Simulation summary

strontium lanthanum titanium oxide SrLaTiO4 in I4mm | r2SCAN | maximum local magnetic moment 0.53 μ_B | saturation magnetization 0.00 T | abs(P(E_F)) 0.0 % | E(lowest non-FM order) − E(FM) -7 meV per magnetic atom
UOSe in P4/nmm | r²SCAN+rVV10 | theoretical density 10.36 g/cm³ | cohesion energy 6.56 eV/atom | N(E_F) 0.19 per eV per atom [experiment: density 10.4 g/cm³ (tetragonal)]
lanthanum manganese oxide La2MnO4 in I4/mmm | r2SCAN | V/N 14.1 Å³ per atom
lutetium magnesium aluminum telluride LuMg2AlTe5 in R-3m | HSE06 | computed minimum direct band gap 1.00 eV
lanthanum orthoferrite (FeLaO3) | PBE+U | maximum local magnetic moment 3.83 μ_B | saturation magnetization 0.00 T | E(lowest non-FM order) − E(FM) -265 meV per magnetic atom [experiment: ordered moment 4.6 μB (for Fe), saturation magnetisation 0.00829 T (orthoferrite (perovskite), 298 K, weak net moment of canted antiferromagnet)]
HgS in P3221 | PBE | magnetic moment 0.00 μ_B/atom
Er2Ir3PtSi4 in P-4m2 | PBE | ΔE_f -1.03 eV/atom
mercury platinum selenide HgPtSe2 in C2/m | r²SCAN+rVV10 | ΔE_f -0.30 eV/atom
sodium manganese chloride NaMnCl4 in R-3 | r²SCAN+U | ΔE vs. competing phases 25 meV/atom
NbNiAs2 in Pnma | r2SCAN | mismatch between the occupied parts of the Ni d band and the copper d band 0.58 eV
antifluorite Mg2Sn in Fm-3m | PBE | ΔE_f -0.19 eV/atom [experiment: formation enthalpy -76.57 kJ/mol]
K3LaBi2 intermetallic in Ibam | r2SCAN | magnetic moment 0.00 μ_B/atom
rutile FeO2 | r2SCAN | theoretical density 4.89 g/cm³
BiAs2Te3I3 in C2/m | r²SCAN+rVV10 | theoretical density 6.11 g/cm³ | ΔE vs. competing phases 30 meV/atom | cohesion energy 2.48 eV/atom
potassium calcium chloride KCaCl3 in R-3 | PBEsol, harmonic | minimum PBEsol ω_opt at Γ (< 0 if imaginary) 64 cm-1 | PBEsol wavenumber of the highest mode at q = 0 with no LO-TO correction 249 cm-1 | lowest phonon frequency at cell-doubling q-points (PBEsol, negative if imaginary) 22 cm-1 | PBEsol minimum phonon frequency ω_min (negative if imaginary, otherwise set to 0) 0 cm-1 | maximum phonon frequency (PBEsol) 294 cm-1 | average phonon frequency (PBEsol) 138 cm-1
vanadium oxide VO2 in Imma, double counting: following, kelvin: 600 | PBEsol+DMFT at 600 K, paramagnetic | charge gap of the paramagnetic DMFT solution 0.0 eV | DMFT quasiparticle mass enhancement m*/m_b 4.8 | γ per formula unit (DMFT) 81.7 mJ/(mol K²) | largest screened local moment along one axis from paramagnetic DMFT 0.9 μ_B | max. local √⟨m_z²⟩ (DMFT) 1.56 μ_B [experiment: VO2 (monoclinic M1, P21/c): band gap 0.6 eV]
vanadium carbide V3C2 in Fddd | r2SCAN | computed bandgap 0.00 eV
CsPbF3 in R3c | r²SCAN+rVV10 | V/N 21.4 Å³ per atom [experiment: volume 21.84 Å³/atom (diffraction)]
cadmium manganese oxide CdMnO3 in Pnma | r²SCAN+U (remark: the magnetic order is undecided) | maximum local magnetic moment 2.71 μ_B | saturation magnetization 0.68 T | E(lowest non-FM order) − E(FM) 1 meV per magnetic atom
strontium manganese nickel antimonide Sr2Mn2NiSb4 in P4mm | r2SCAN | V/N 25.3 Å³ per atom
indium aluminum phosphide InAlP2 in P1 | DD-RSH-CAM with spin-orbit coupling | computed bandgap difference (lowest direct − fundamental, DD-RSH-CAM) 0.01 eV
barium zinc tin sulfide BaZnSn2S6 in P1 | r²SCAN+rVV10 | theoretical density 4.18 g/cm³ | ΔE vs. competing phases 61 meV/atom | cohesion energy 3.91 eV/atom
chalcopyrite AgInS2 in I-42d | r2SCAN | ΔE_f -0.58 eV/atom
LaBS3 in Pna21 | PBE | V/N 21.4 Å³ per atom